Zr3TiS8 (Pmm2)
functional: GGA-PBEsol
density: 3.473 g cm⁻³
nearest-neighbor distance averaged over all atoms: 2.423 Å
a-axis length: 3.575 Å
unit cell dimension b: 9.964 Å
c-axis length: 7.759 Å
mean first-shell distance at the S site: 2.734 Å

trigonal AlTiN2 (P3m1, no. 156)
functional: r²SCAN+rVV10
magnetic moment per atom: 0.05 μ_B/atom

PtMoS4, nanosheet
functional: GGA-PBE
average DOS within approximately ±0.2 eV of the Fermi level: 0.790 states/eV per atom

Na2LiClBr2 (P3m1)
functional: HSE06@PBE
calculated bandgap energy: 5.38 eV

trigonal Al4Te2SeS (P3m1, no. 156)
functional: r²SCAN+D4
lowest zone-center optical phonon frequency (negative if imaginary): 19.00 1/cm

orthorhombic PtCoB2 (Amm2, no. 38)
functional: GGA-PBE
average DOS within approximately ±0.2 eV of the Fermi level: 0.445 states/eV per atom
Fermi-surface average of vF: 3.819 10⁵ m/s

ideal β-cristobalite SiO2
functional: PBE+D3(BJ)
mean atomic volume: 17.2 Å³ per atom
lab value: volume = 15.04 Å³/atom (diffraction)

trigonal Bi2Ag3SbS6 (P-3m1, no. 164)
functional: r²SCAN
hole effective mass (harmonic mean over directions): 0.293 m₀

cubic CdF2
functional: GGA-PBEsol
remark: without LO-TO splitting
highest-frequency Γ mode without LO–TO splitting: 303 1/cm
lab value: highest zone-centre phonon = 315 cm⁻¹ (300 K, Raman scattering)

ZrS2 (I41/amd)
functional: r²SCAN
remark: doubtful: it includes the strain energy of another functional's geometry
ΔE relative to P42/nmc: -127.6 meV atom⁻¹

orthorhombic VNbHf2O8 (Cmm2, no. 35), uniaxial strain ε = -3% along [100]
functional: GGA-PBEsol
magnetic moment per atom: 0.17 μ_B/atom

cubic TiBaO3 (Pm-3m, no. 221), [110]–[001] shear strain: +0.75%
functional: GGA-PBEsol
remark: without LO-TO splitting
highest-frequency Γ mode without LO–TO splitting: 470 1/cm
lab value: unstrained TiBaO3 (P4mm): highest zone-centre phonon = 515 cm⁻¹ (single crystal, Raman)